Calculated properties

Q: What does PBEsol give for cubic intermetallic CuPt3Al8 (space group Pm-3m, no. 221)?
A: The energy of formation is -0.70 eV per atom.

Q: What does GAM give for cubic intermetallic Au6InSn (space group Fm-3m, no. 225)?
A: The energy of formation is -0.09 eV per atom.

Task: estimate the LDA result for cubic intermetallic RhNiAl2 (space group Fm-3m, no. 225).
Answer: energy of formation -0.85 eV per atom

Task: estimate the LDA result for rhombohedral barium strontium tungsten oxide Ba2SrW2O9 (space group R-3m, no. 166).
Answer: energy of formation -3.16 eV per atom

Task: estimate the HSE06 result for Mo2Ru4AgAl (space group R-3m).
Answer: energy of formation -0.11 eV per atom

Q: What does PBEsol give for orthorhombic copper zinc vanadium oxide CuZnVO4 (space group Cmcm, no. 63)?
A: The energy of formation is -1.69 eV per atom.

Task: estimate the GAM result for In6Sb3Te2Se (space group C2/m).
Answer: energy of formation 0.03 eV per atom

Q: What does LDA give for tetragonal Pb2CaSbBr2Cl (space group P4/mmm, no. 123)?
A: The energy of formation is -1.08 eV per atom.

Q: What does PBEsol give for monoclinic intermetallic WNi3Pt (space group Cm, no. 8)?
A: The energy of formation is -0.20 eV per atom.

Task: estimate the PBEsol result for cubic lithium calcium silicide Li2CaSi (space group F-43m, no. 216).
Answer: energy of formation -0.28 eV per atom

Q: What does r2SCAN+D4 give for Na2Ag2ThS4 (space group C2/m) (remark: doubtful: it includes the strain energy of another functional's geometry)?
A: The energy of formation is -1.32 eV per atom.

Task: estimate the RPA@r2SCAN result for cubic intermetallic LiRh2Al (space group Fm-3m, no. 225).
Answer: energy of formation -0.64 eV per atom

Q: What does revTPSS give for tetragonal calcium aluminum sulfide CaAl2S4 (space group I422, no. 97)?
A: The energy of formation is -1.45 eV per atom.

Q: What does r2SCAN give for orthorhombic sodium gold sulfide NaAuS2 (space group Pmmm, no. 47)?
A: The energy of formation is -0.55 eV per atom.

Task: estimate the HSE06 result for orthorhombic hafnium titanium carbide HfTiC (space group Fmmm, no. 69).
Answer: energy of formation -0.24 eV per atom

Task: estimate the PET-MAD-S 1.6 (machine-learned potential) result for rhombohedral intermetallic MgLaPtAu (space group R3m, no. 160).
Answer: energy of formation -0.93 eV per atom

Q: What does HSE06 give for Sb2Ga3BP6 (space group Pmm2) (remark: doubtful: it includes the strain energy of another functional's geometry)?
A: The energy of formation is 0.00 eV per atom.

Task: estimate the r2SCAN+rVV10 result for cubic niobium silicide NbSi (space group Fm-3m, no. 225) (remark: doubtful: it includes the strain energy of another functional's geometry).
Answer: energy of formation -0.24 eV per atom

Task: estimate the optB86b-vdW result for hexagonal zirconium osmium germanide ZrOsGe (space group P-62m, no. 189) (remark: doubtful: it includes the strain energy of another functional's geometry).
Answer: energy of formation -0.64 eV per atom

Q: What does r2SCAN give for orthorhombic BePbPAs (space group I212121, no. 24)?
A: The energy of formation is -0.11 eV per atom.

Q: What does LDA give for In2GeS (space group I-42d) (remark: doubtful: it includes the strain energy of another functional's geometry)?
A: The energy of formation is -0.24 eV per atom.

Task: estimate the LDA result for tetragonal intermetallic LaAg2Ga2 (space group I4/mmm, no. 139).
Answer: energy of formation -0.45 eV per atom

Task: estimate the AM05 result for monoclinic Sr2Pb4Sb3As (space group Cm, no. 8).
Answer: energy of formation -0.48 eV per atom

Q: What does PBEsol give for rhombohedral Zn5Se2Te3 (space group R3m, no. 160)?
A: The energy of formation is -0.48 eV per atom.

Q: What does PET-OMat-S (machine-learned potential) give for tetragonal LaPdSiN (space group P4/nmm, no. 129)?
A: The energy of formation is -1.18 eV per atom.

Task: estimate the r2SCAN result for tetragonal intermetallic FeCo2Mg4 (space group I4/mmm, no. 139) (remark: doubtful: it relaxed to a cell whose proportions differ from the given one's by over 8%).
Answer: energy of formation 0.33 eV per atom

Q: What does PBEsol give for tetragonal intermetallic AgCu2AuSn2 (space group I4mm, no. 107)?
A: The energy of formation is -0.05 eV per atom.

Q: What does HSE06+D3(BJ) give for SbSe2S3F (space group P1)?
A: The energy of formation is -0.44 eV per atom.

Task: estimate the PBEsol+D3(BJ) result for SrSi2 (space group R-3m) (remark: doubtful: it includes the strain energy of another functional's geometry).
Answer: energy of formation -0.44 eV per atom
In experiments on SrSi2 (I41/amd), the formation enthalpy is -120.9 kJ/mol, or -0.4177 eV/atom (298 K, Knudsen effusion mass spectrometry and weight loss).

Task: estimate the HSE06 result for rock-salt MgTe (remark: doubtful: it includes the strain energy of another functional's geometry).
Answer: energy of formation -0.96 eV per atom
In experiments on MgTe (phase not stated), the formation enthalpy is -209.3 kJ/mol, or -1.085 eV/atom (298.15 K).

Task: estimate the r2SCAN+SOC result for monoclinic lanthanum gallium silicide La4Ga3Si5 (space group Cm, no. 8) (remark: doubtful: it includes the strain energy of another functional's geometry).
Answer: energy of formation -0.77 eV per atom

Task: estimate the r2SCAN result for rhombohedral intermetallic Co3PtAl4 (space group R3, no. 146).
Answer: energy of formation -0.55 eV per atom